Simulation summary

evGW0@PBEsol run on HfTl2Br2I4 (C2/m, monoclinic) finished: calculated band-gap energy = 3.67 eV
SG4 run on Cu2P (Fm-3m) finished: elastic-constant Debye temperature TD = 398.0 K
HISS run on NiAg2O2 (R-3m, rhombohedral) (remark: doubtful: it relaxed to a cell whose proportions differ from the given one's by over 8%) finished: calculated band-gap energy = 0.00 eV; vs experimental value: NiAg2O2 (C2/m): band gap = 0 eV (a metal, no gap)
PBEsol run on Hf2ZrB6 (P6/mmm, hexagonal) finished: B0 = 258 GPa
PBEsol run on NiCo2Pt6Mg3 (C2/m, monoclinic) finished: mixing enthalpy with respect to Cmmm MgPt2Ni and Cmmm MgPt2Co = -1.711 meV atom⁻¹, Poisson's ratio (Voigt–Reuss–Hill average) = 0.306, polycrystalline longitudinal sound velocity = 4.580 km/s, transverse sound velocity vt of the polycrystalline aggregate = 2.421 km/s, elastic-constant Debye temperature TD = 334.7 K
PBEsol run on Al2B3P4Sb (R3m, rhombohedral), on the lattice of Al2B3P4As (remark: without LO-TO splitting) finished: highest optical phonon frequency at Γ = 791 cm-1
EAM (force field) run on CuPd4 (I4/mmm, tetragonal) (remark: without LO-TO splitting) finished: highest optical phonon frequency at Γ = 219 cm-1
r²SCAN run on ordered Al0.75Ga0.25As0.25Sb0.75 (Pmm2, orthorhombic) (remark: doubtful) finished: electron effective mass m* = 0.17 mₑ
HSE06 run on AgNa3F3Br (Pm-3m, cubic) finished: calculated smallest valence-to-conduction band gap at the same k-point = 5.032 eV, GH = 17.46 GPa, E_Hill = 45.05 GPa, single-crystal elastic constant C11 = 66.76 GPa, single-crystal elastic constant C12 = 20.19 GPa, single-crystal elastic constant C44 = 14.38 GPa
SG4 run on ZrPS (P4/nmm, tetragonal) finished: calculated band-gap energy = 0.00 eV
PET-OMat-S (machine-learned potential) run on VW4C5 (P-6m2, hexagonal) finished: lowest zone-center optical phonon frequency (negative if imaginary) = 81.75 cm-1
M08-HX run on ordered Sc0.25Ga0.25Al0.5N (P4mm, tetragonal), at 4 GPa finished: calculated band-gap energy = 4.67 eV
PBEsol run on Ga6N2P2SbAs (P1, triclinic) finished: B0 = 91 GPa
LDA run on As2SiO5 (Cmc2_1, orthorhombic) (remark: doubtful: it includes the strain energy of another functional's geometry) finished: enthalpy of formation = -2.03 eV/atom
r2SCANh run on NbRbSe3 (Cmc2_1, orthorhombic), +2% biaxial strain in the (001) plane finished: calculated band-gap energy = 0.62 eV
PBEsol run on Cd3SbBr2Cl (Pm, monoclinic) finished: cell volume per atom = 37.1 Å³ per atom
SevenNet-0 (machine-learned potential) run on CoAg2SiO4 (I-42m, tetragonal) finished: cell volume per atom = 13.4 Å³ per atom
PBEsol run on Ba4PI4Br (C2/m, monoclinic), +0.8% biaxial strain in the (100) plane finished: strain-induced change in total energy = 0.718 meV atom⁻¹, ⟨σ∥⟩ (tension positive) = 0.316 GPa
PET-MAD-S 1.6 (machine-learned potential) run on Sr3SSe2 (P-3m1, trigonal), +0.5% uniaxial strain along [1-100] finished: lowest zone-center optical phonon frequency (negative if imaginary) = 78.27 cm-1
r²SCAN run on FePtCu2 (P4mm) finished: mass density = 12.31 g/cm^3, nearest-neighbor distance averaged over all atoms = 2.547 Å, unit cell dimension a = 2.708 Å, lattice parameter c = 6.951 Å, average distance from the Pt site to its 12 nearest neighbors = 2.668 Å
MACE-MPA-0 (machine-learned potential) run on Zn3SO2 (Pm) finished: ω_max(Γ) of the simulation cell = 466.7 cm-1, mixing enthalpy with respect to R3m ZnO and R3m ZnS = 84.72 meV atom⁻¹
LDA run on AgBaF6 (R-3m, rhombohedral) (remark: doubtful: it includes the strain energy of another functional's geometry) finished: enthalpy of formation = -2.23 eV/atom
r2SCAN+D3(BJ) run on rhombohedral S finished: lowest zone-center optical phonon frequency (negative if imaginary) = 91.31 cm-1
HSE06 run on Pb6SSe5 (C2/m, monoclinic), +1% biaxial strain in the (100) plane finished: calculated smallest valence-to-conduction band gap at the same k-point = 0.837 eV, strain-induced change in total energy = 1.367 meV atom⁻¹, ⟨σ∥⟩ (tension positive) = 0.752 GPa
PET-OMAD-S (machine-learned potential) run on Al2B2P3Sb (R3m, rhombohedral) finished: cell volume per atom = 17.5 Å³ per atom
r2SCAN+SOC run on PbGaZn2Li (I-4m2, tetragonal) finished: near-Fermi-level density of states (DOS, window half-width ≈ 0.2 eV) = 0.308 states/eV per atom
r2SCAN+rVV10 run on NiMnCo2B2 (Fmm2, orthorhombic), +1.5% shear strain between [001] and [100] finished: near-Fermi-level density of states (DOS, window half-width ≈ 0.2 eV) = 0.297 states/eV per atom, spin polarization ratio near the Fermi energy = -27.12 %, largest on-site spin moment = 3.155 μ_B, strain-induced change in total energy = 0.886 meV atom⁻¹, tangential stress = 2.116 GPa
r2SCAN+SOC run on PbCd3Zn2Se6 (Cm) (remark: doubtful) finished: directionally averaged hole effective mass (harmonic mean) = 1.380 mₑ
rev-vdW-DF2 run on ordered Hf0.6Zr0.4S1.2Se0.8 (P3m1, trigonal), at 0.5 GPa (remark: doubtful: the gap is so narrow that the bands may be crossed or inverted) finished: calculated smallest valence-to-conduction band gap at the same k-point = 0.641 eV
PBEsol run on Mn2W (C2/m) (remark: without LO-TO splitting) finished: highest optical phonon frequency at Γ = 282 cm-1
HSE06 run on AgGdO (P4/nmm, tetragonal) finished: near-Fermi-level density of states (DOS, window half-width ≈ 0.2 eV) = 0.098 states/eV per atom, spin polarization ratio near the Fermi energy = 21.00 %, largest on-site spin moment = 6.864 μ_B
PBEsol run on In2SSe2 (I4_1md, tetragonal) (remark: without LO-TO splitting) finished: highest optical phonon frequency at Γ = 338 cm-1